ordered W0.5Mo0.5Se2, ultrathin sheet | RPBE | calculated min. direct gap: 1.396 eV
rhombohedral GeSi6C7 in R3m, #160, ε_[11-20] = -0.5%, uniaxial | HSE06+D3(BJ) | calculated min. direct gap: 4.084 eV
rhombohedral ordered AgCl0.5Br0.5 in R-3m, #166, (0001) in-plane biaxial strain of -1.5% | PBE0@PBE | calculated min. direct gap: 2.836 eV
monoclinic Cs3BrI2 in C2/m, #12 | HSE06@PBE | calculated min. direct gap: 4.998 eV
monoclinic ordered Ga0.75Al0.25N in Cm, #8, +3% strain along [001], no Poisson relaxation | HSE06@PBE | calculated min. direct gap: 3.441 eV; vs experiment: Ga0.75Al0.25N (alloy, P63mc): band gap = 3.95 eV (film, 106 nm, 300 K, spectroscopic ellipsometry)
orthorhombic InAl2SbAs2 in Imm2, #44 | PBE | calculated min. direct gap: 0.307 eV
monoclinic indium aluminum nitride (InAl5N6) in Cm, #8, (100) in-plane biaxial strain of -1.2% | PBEsol | calculated min. direct gap: 2.604 eV
anduoite (RuAs2), at 8 GPa | PBE | calculated min. direct gap: 0.820 eV
TiHfO4 in Cmmm, on the lattice of GeHfO4 | PW91 | calculated min. direct gap: 2.320 eV
cubic BaPbTiSnO6 in F-43m, #216, ε_[001] = -1.2%, uniaxial | HSEsol | calculated min. direct gap: 4.293 eV
tetragonal lanthanum niobium oxide (LaNbO4) in I41/a, #88, at 3 GPa | r2SCANh | calculated min. direct gap: 5.591 eV; vs experiment: LaNbO4 (C2/c): optical gap = 4.35 eV (from a fit that allows for excitons, at an unstated temperature, by diffuse reflectance, on a powder)
tetragonal hafnium oxide (HfO2) in P42/nmc, #137, at 12 GPa | PBE | calculated min. direct gap: 4.691 eV; vs experiment: HfO2 (phase not stated) at ambient pressure: smallest direct gap = 5.9 eV